{"formula": "K2MnTe2", "sg": "Ibam", "xc": "r2SCAN+rVV10", "ΔH_f [eV/atom]": -1.07}
{"formula": "NbW", "sg": "Imma", "xc": "r2SCAN", "electron-phonon resistivity at 300 K along the direction of highest conductivity [micro-ohm cm]": 5.33, "resistivity anisotropy ρ_max/ρ_min": 1.39, "electrical resistivity due to phonon scattering at 77 K, calculated with Ziman's formula and the r2SCAN functional [micro-ohm cm]": 0.78, "phonon-limited temperature coefficient of resistivity α (r2SCAN, 300 K) [% per K]": 0.373, "Drude mean free time of electrons at 300 K from the r2SCAN functional [fs]": 15.5, "Drude plasma frequency calculated with r2SCAN [eV]": 7.22}
{"formula": "CuMgBO3", "sg": "P21/m", "xc": "r2SCAN+rVV10", "ρ_calc [g/cm^3]": 4.19, "formation energy with respect to competing phases [meV atom⁻¹]": 87, "crystal binding energy relative to isolated atoms [eV/atom]": 5.68}
{"formula": "TiSiS", "sg": "I4/mmm", "xc": "PBEsol", "calculated energy band gap [eV]": 0.00}
{"formula": "LiBaSb", "sg": "P63/mmc", "xc": "r2SCAN", "volume per atom [Å³ per atom]": 32.2, "expt.": "volume = 31.22 Å³/atom (293 K, diffraction)"}
{"formula": "AuAlSe2", "sg": "P-4m2", "xc": "r2SCAN+rVV10", "magnetization M [Bohr magnetons per atom]": 0.00}
{"formula": "AuBe12", "sg": "I4/mmm", "xc": "PBE", "ΔH_f [eV/atom]": 0.07}
{"formula": "defect chalcopyrite ZnIn2Se4", "xc": "HSE06", "calculated energy band gap [eV]": 1.95, "expt.": "band gap = 1.82 eV"}
{"formula": "Ba2Mg2SnN4", "sg": "Ibam", "case": "temperature: 300, bands: hse06, carriers: electrons, doping: 19", "xc": "strained cells' stresses (r2SCAN)", "longitudinal modulus used as AMSET input [GPa]": 121}
{"formula": "LiFeAlSi", "sg": "F-43m", "xc": "r2SCAN", "maximum phonon frequency ω_max at the Gamma point (no NAC) [cm-1]": 492, "minimum optical vibrational frequency [cm-1]": 247, "RMS phonon frequency [cm-1]": 313}
{"formula": "Ca2PoI2", "sg": "R-3m", "xc": "HSE06+D3", "magnetization M [Bohr magnetons per atom]": 0.00}
{"formula": "InGaS2", "sg": "P-1", "xc": "r2SCAN", "ρ_calc [g/cm^3]": 4.33, "formation energy with respect to competing phases [meV atom⁻¹]": 50, "crystal binding energy relative to isolated atoms [eV/atom]": 3.48}
{"formula": "MoN2H2", "sg": "R3m", "xc": "vdW-DF3-opt2", "volume per atom [Å³ per atom]": 8.0}
{"formula": "TlTaBr5Cl3", "sg": "P1", "xc": "r2SCAN+rVV10", "remark": "without LO-TO splitting", "highest phonon wavenumber at q = 0 (without LO–TO splitting) [cm-1]": 365}
{"formula": "NaAlVO4F", "sg": "C2/c", "xc": "r2SCAN", "magnetization M [Bohr magnetons per atom]": 0.00}
{"formula": "TaNS", "sg": "Pmmn", "xc": "r2SCAN+rVV10", "volume per atom [Å³ per atom]": 17.3}
{"formula": "Sc3B4", "sg": "R-3m", "xc": "LDA", "volume per atom [Å³ per atom]": 11.6}
{"formula": "Pd6SnTe2", "sg": "I4mm", "xc": "r2SCAN", "ΔH_f [eV/atom]": -0.43}
{"formula": "tetragonal BiOCl", "sg": "P4/nmm", "xc": "r2SCAN+D4", "remark": "without LO-TO splitting", "highest phonon wavenumber at q = 0 (without LO–TO splitting) [cm-1]": 487}
{"formula": "TeS7", "sg": "Cm", "xc": "r2SCAN", "effective mass of electrons [m_e]": 1.03}
{"formula": "UNbVO8", "sg": "P-1", "xc": "r2SCAN+rVV10", "magnetization M [Bohr magnetons per atom]": 0.00}
{"formula": "CuC4N3", "sg": "P1", "xc": "r2SCAN+D4", "low-frequency dielectric constant": 5.0}
{"formula": "Hf3Ge2", "sg": "P4/mbm", "xc": "linear response in r2SCAN", "total EPC strength": 0.48}
{"formula": "Ag2Te3", "sg": "P21212", "xc": "HSE06", "calculated energy band gap [eV]": 0.86}
{"formula": "Ac2Te3Cl", "sg": "P21/c", "xc": "HSE06", "calculated energy band gap [eV]": 0.40}
{"formula": "Li2CaTeI2", "sg": "R3m", "xc": "r2SCAN+rVV10", "volume per atom [Å³ per atom]": 32.3}
{"formula": "rock-salt PbTe", "sg": "Fm-3m", "xc": "r2SCAN", "magnetization M [Bohr magnetons per atom]": 0.00}
{"formula": "CeMgNi3Cu", "sg": "R3m", "xc": "r2SCAN", "ΔH_f [eV/atom]": -0.27}
{"formula": "LiMgPd2Sb2", "sg": "P-4m2", "case": "anion: Sb", "xc": "r2SCAN", "hydrolysis energy (forming SbH3) [eV per H₂O]": -1.48}
{"formula": "alpha-LiAlO2", "sg": "R-3m", "xc": "r2SCAN+D4", "ρ_calc [g/cm^3]": 3.46, "formation energy with respect to competing phases [meV atom⁻¹]": -87, "expt.": "density = 3.4 g/cm³ (α, theoretical density)"}
{"formula": "LiLa2Sn4", "sg": "Amm2", "xc": "r2SCAN", "ΔH_f [eV/atom]": -0.73}
{"formula": "NbMoB4", "sg": "Immm", "xc": "r2SCAN", "majority-minus-minority spin polarisation of the current [%]": 0.0, "minimum plasma frequency over all directions [eV]": 5.94, "intraband plasma frequency maximised over crystal directions [eV]": 7.18, "bulk resistivity times mean free path, ρ_0λ [10⁻¹⁶ Ω m²]": 7.6, "ρλ along the best axis [10⁻¹⁶ Ω m²]": 6.6, "ρ_0λ along the worst transport axis [10⁻¹⁶ Ω m²]": 8.9}